Computed values

A-type yttria (P-3m1, #164), N incorporated on the O sublattice (N_O) (6-fold site), doped at 1 in 18, biaxially strained by +1% in the (0001) plane; DFT (PBE); a: 3.705 angstrom; cell length c: 5.852 angstrom; avg. dopant–NN distance (6 neighbors): 2.611 angstrom; relative change in mean atomic volume: 0.254 %
monoclinic ScVAs2Br2 (Pm, #6); MACE-MPA-0+D3(BJ) (machine-learned potential); mean atomic volume: 24 Å³/atom
orthorhombic MgZnO2 (magnesium zinc oxide) (Cmmm, #65); rSCAN; computed electronic band gap: 2.6 eV [experiment: MgZnO2 (alloy, P63mc): band gap = 4.5 eV (film)]
trigonal ScCuTe2 (scandium copper telluride) (P3m1, #156), (11-20) slab, slab thickness = 8.5 Å; r2SCAN meta-GGA; average nearest-neighbour interatomic distance: 2.617 angstrom; film thickness (nucleus to nucleus): 6.792 angstrom; shortest nearest-neighbor distance: 2.539 angstrom
Rh2CdSn (Fm-3m); PET-OMat-S (machine-learned potential); mean atomic volume: 17 Å³/atom
rhombohedral CaHfO2F2 (R3m, #160), (11-20) slab, slab thickness = 7.3 Å; DFT (PBE); EA: 1.1 eV
CsBaI3 (Pnma); DFT (PBEsol) (remark: doubtful: a label or description may not fit the structure that was computed); me*: 0.94 m₀
β-diniobium nitride (P-31m, #162), B incorporated on the N sublattice (B_N) (site 2 of 2), 11.1% B-doped; DFT (PBEsol); a: 5.295 angstrom; cell length c: 4.946 angstrom; avg. dopant–NN distance (6 neighbors): 2.200 angstrom; relative change in mean atomic volume: 1.314 %
orthorhombic LaPtInSi2 (lanthanum platinum indium silicide) (Pmm2, #25); PET-MAD-S 1.6 (machine-learned potential); formation enthalpy: -0.7 eV/atom
orthorhombic RuNiGe2 (ruthenium nickel germanide) (Pmn21, #31), (010) slab, slab thickness = 16.8 Å; MS2; electron work function: 4.5 eV
monoclinic Si2CGe (Cm, #8), (010) slab, slab thickness = 6.9 Å; DFT (PBEsol); ionization potential: 4.5 eV
Cd4Te3Se (P63mc); PW91 (remark: doubtful: it includes the strain energy of another functional's geometry); formation enthalpy: -0.5 eV/atom